When SrMg3SnN4 (Cm) (+1.5% biaxial strain in the (001) plane) is calculated with HSE06, the volume is 14.3 Å³ per atom. When Rb3SeO4H (P-43m) (on the lattice of Cs3SeO4H) is calculated with LDA, the calculated band gap is 1.98 eV. We ran GW (G0W0@HSE06) on gamma-Ge3N4 (under uniaxial strain of -2% in the [001] direction) and found that its calculated smallest direct gap is 3.467 eV. When CaMn2Sb2 (P21/m, monoclinic) is calculated with HSE06, the magnetic moment is 1.98 μB per atom. When Hg2Br3I (Cm, monoclinic) is calculated with rVV10, the electron effective mass is 0.32 electron masses. When InCu4Sn (F-43m) is calculated with HSE06, the lowest optical phonon at the zone centre (negative if imaginary) is 61.07 cm⁻¹. Measurements on Ga3AlN4 (alloy, P63mc) find a band gap of 3.95 eV (film, 106 nm, 300 K, spectroscopic ellipsometry). When Ga3AlN4 (R3m, rhombohedral) (under uniaxial strain of +1.6% in the [11-20] direction) is calculated with HSEsol+SOC, the calculated band gap is 3.44 eV. When Ti3Mo3RhCu (R3, rhombohedral) is calculated with WC, the density of states within about 0.2 eV of the Fermi level is 0.832 states/eV per atom.